DFT results

Task: estimate the PET-OMAD-S+D3(BJ) (machine-learned potential) result for ordered Hf$_{0.5}$Zr$_{0.5}$Se$_{2}$ (space group P-3m1) (+2% (0001) biaxial strain) (remark: without LO-TO splitting).
Answer: highest optical phonon frequency at Γ 260 cm⁻¹

Q: What does DFT-PBE give for LaFe$_{2}$As$_{2}$ (space group P3$_{2}$21)?
A: The average volume per atom is 18.6 Å^3/atom.

Q: What does LAK give for Ga$_{4}$NP$_{2}$Sb (space group P-4m2) (remark: doubtful: it includes the strain energy of another functional's geometry)?
A: The formation energy is -0.25 eV per atom.

Task: estimate the GLLB-SC result for Al$_{3}$PAs$_{2}$ (space group P3m1) ([11-20]–[0001] shear strain: +4.5%).
Answer: electron effective mass m* 0.35 m0

Q: What does DFT-r2SCAN give for ScLaBiFeO$_{6}$ (space group R3) (uniaxial strain ε = -0.75% along [0001]) (remark: not the ground state)?
A: The average volume per atom is 12.9 Å^3/atom.

Task: estimate the LDA+SOC result for SnBi2Se2Te2 (space group R3m) (remark: doubtful: it includes the strain energy of another functional's geometry).
Answer: formation energy -0.25 eV per atom

Q: What does TPSS give for RuPdGe (space group P4/nmm) (+3% (001) biaxial strain)?
A: The net magnetic moment μ is 0.16 μB per atom.

Q: What does DFT-PBE give for diindium trioxide (In$_{2}$O$_{3}$) (space group Pnma)?
A: The formation energy is -1.31 eV per atom.
Measurements on In2O3 (cubic, Ia-3) find a formation enthalpy of -925.79 kJ/mol (298.15 K).

Task: estimate the GW (G₀W₀@PBE) result for TiSiC$_{2}$ (space group P6$_{3}$mc) (uniaxial strain ε = +1.5% along [0001]).
Answer: computed E$_{g}$ 1.63 eV

Task: estimate the MEAM (force field) result for MnFe$_{3}$ (space group P4/mmm) (+1% (110) biaxial strain).
Answer: strain energy 1.618 meV/atom and mean biaxial stress (tension positive) 2.188 GPa

Q: What does DFT-r2SCAN give for YSc$_{4}$InN$_{6}$ (space group Cm)?
A: The average volume per atom is 12.2 Å^3/atom.

Task: estimate the HSE06@PBE result for LaAl3O6 (space group R3) (on the lattice of InAl3O6).
Answer: computed minimum vertical band gap 6.732 eV

Q: What does PET-OMat-S+D3(BJ) (machine-learned potential) give for ordered Sn$_{0.25}$Ge$_{0.75}$O$_{2}$ (space group C2/m) (uniaxial strain ε = +1% along [001])?
A: The average volume per atom is 10.3 Å^3/atom.

Task: estimate the r²SCAN+D3(BJ) result for KNaTa$_{2}$S$_{6}$ (space group P4/mmm) (P = 2 GPa) (remark: doubtful).
Answer: average DOS within approximately ±0.2 eV of the Fermi level 0.259 states/eV per atom

Task: estimate the DFT-PBEsol result for ZrNbMo$_{2}$N$_{4}$ (space group P2/m).
Answer: length of lattice vector a 5.024 Å, length of lattice vector b 2.898 Å, lattice parameter c 5.766 Å, calculated density 8.545 g/cm³, average nearest-neighbor distance ⟨d$_{NN}$⟩ 2.182 Å and β (conventional cell) 90.05 deg

Q: What does DFT-PBE give for Ag (space group Fm-3m)?
A: The K$_{0}$ is 91 GPa.
Experiment gives it a bulk modulus of 100 GPa (fcc).

Q: What does DFT (LDA) give for ZrSeTe (space group P-6m2) (uniaxial strain ε = +2% along [11-20])?
A: The average volume per atom is 26.5 Å^3/atom.

Task: estimate the SevenNet-l3i5 (machine-learned potential) result for MgZn$_{2}$O$_{3}$ (space group P6$_{3}$mc).
Answer: energy relative to the P3m1 ordering with 33% unlike pairs 0.004 meV/atom

Task: estimate the PBE+D3(BJ) result for Cd$_{2}$Zr$_{2}$P$_{3}$Cl$_{3}$ (space group C2/m) (lattice parameters set to Cd$_{2}$Ti$_{2}$P$_{3}$Cl$_{3}$ values) (remark: doubtful).
Answer: directional harmonic mean hole mass ⟨1/m$_{h}$*⟩⁻¹ 0.588 m0

Q: What does HSE06@PBE give for rutile GeO2 (space group P42/mnm) (+3% biaxial strain in the (001) plane)?
A: The computed minimum vertical band gap is 2.782 eV.
In experiments on unstrained GeO2 (rutile, P42/mnm), the band gap is 4.6 eV (single crystal, spectroscopic ellipsometry).

Q: What does PET-OMat-S (machine-learned potential) give for Fe$_{2}$Co$_{3}$Ni$_{3}$ (space group P-4m2) ([110]–[001] shear strain: +1.5%)?
A: The strain energy is 1.068 meV/atom and the shear stress is 2.075 GPa.

Task: estimate the DFT (LDA) result for B$_{2}$NAs (space group P-6m2).
Answer: computed E$_{g}$ 0.37 eV

Task: estimate the DFT-PBE result for copper monoxide (CuO) (space group P6$_{3}$/mmc) (P = 1 GPa) (remark: doubtful).
Answer: average DOS within approximately ±0.4 eV of the Fermi level 0.869 states/eV per atom

Task: estimate the DFT-PBEsol result for Ba$_{2}$BiTaO$_{6}$ (space group R-3) (-1% (0001) biaxial strain).
Answer: average volume per atom 15.5 Å^3/atom

Q: What does DFT-PBE give for a sheet of MoTe2 (-1% biaxial strain in its plane) (remark: doubtful)?
A: The electron effective mass m* is 0.61 m0.

Task: estimate the DFT-r2SCAN result for In$_{4}$AlN$_{3}$Sb$_{2}$ (space group Cm).
Answer: average DOS within approximately ±0.2 eV of the Fermi level 0.226 states/eV per atom

Q: What does DFT-r2SCAN give for WMoO6 (space group P4mm) (+1% biaxial strain in the (001) plane)?
A: The length of lattice vector a is 5.348 Å, the calculated density is 5.489 g/cm³, the maximum first-shell Mo–neighbour separation r$_{max}$ is 1.907 Å and the strain perpendicular to the (001) plane is -0.960 %.

Q: What does HSE06@PBE give for a nanosheet of W$_{3}$Se$_{5}$S (+2% in-plane biaxial strain)?
A: The computed minimum vertical band gap is 1.984 eV.

Q: What does DFT-PBEsol give for NaLiZnS$_{2}$ (space group I-4m2) (remark: without LO-TO splitting)?
A: The highest optical phonon frequency at Γ is 450 cm⁻¹.

Q: What does RPBE give for MgGeN2 (space group P21/c) (-1% biaxial strain in the (010) plane)?
A: The directional harmonic mean hole mass ⟨1/m$_{h}$*⟩⁻¹ is 0.875 m0, the strain energy is 1.608 meV/atom and the mean biaxial stress (tension positive) is -1.868 GPa.

Q: What does DFT-PBE give for Er$_{7}$Mn$_{4}$C$_{9}$ (space group C2/m)?
A: The formation energy is -0.34 eV per atom.

Q: What does DFT-PBEsol give for In$_{5}$NP$_{2}$As$_{2}$ (space group R3m)?
A: The computed E$_{g}$ is 0.00 eV.